formula & symmetry & case & method & remark & V/N [A^3/atom] & expt. \\
\hline
Fe3CoPdAu & Amm2 & - & EAM (force field) & - & 13.0 & - \\
Ba2SnTiO6 & Fm-3m & at 3 GPa & GGA-PBEsol & - & 13.1 & - \\
Sn2Si & P3m1 & - & GGA-PBE & - & 30.7 & - \\
PbSiP2 & P3m1 & at 2 GPa & PBE+D3(BJ) & - & 24.1 & - \\
CdMnTe2 & P3m1 & - & SevenNet-0 (machine-learned potential) & not the ground state & 34.2 & - \\
antifluorite dimagnesium stannide & - & at 2 GPa & DFT-LDA & - & 23.7 & Mg2Sn (Fm-3m) at ambient pressure: volume 25.80 Å³/atom (diffraction) \\
ordered Ba0.5Sr0.5TiO3 & P4/mmm & at 12 GPa & DFT-LDA & - & 11.3 & - \\
pre-perovskite lead(II) titanate & I4/m & +0.75% biaxial strain in the (001) plane & PET-MAD-S 1.6 (machine-learned potential) & - & 14.8 & unstrained PbTiO3 (I4/m): volume 14.65 Å³/atom (293 K, diffraction) \\
ordered InP0.875As0.125 & Fmm2 & +1% biaxial strain in the (001) plane & PET-OMAD-S (machine-learned potential) & - & 26.0 & - \\
Ga3AlP4 & Pmm2 & - & GGA-PBEsol & - & 20.2 & - \\
IrO2 & Pa-3 & - & GGA-PBE & - & 10.0 & IrO2 (P42/mnm): volume 10.68 Å³/atom (diffraction) \\
ordered Ni2Ge0.5Si0.5 & P-6m2 & - & GGA-PBE & - & 11.5 & - \\
Pd5Al3 & Pbam & +1.5% biaxial strain in the (010) plane & GGA-PBEsol & - & 14.3 & - \\
KCu4As2 & R-3m & -1.5% biaxial strain in the (0001) plane & GGA-PBE & - & 18.1 & - \\
ordered Mg0.5Zn0.5SiN2 & Pc & - & r2SCAN+rVV10 & - & 10.4 & - \\
anhydrous cadmium sulfate (CdSO4) & F-43m & at 1.5 GPa & SevenNet-l3i5 (machine-learned potential) & - & 23.9 & CdSO4 (Pmn21) at ambient pressure: volume 12.12 Å³/atom (diffraction) \\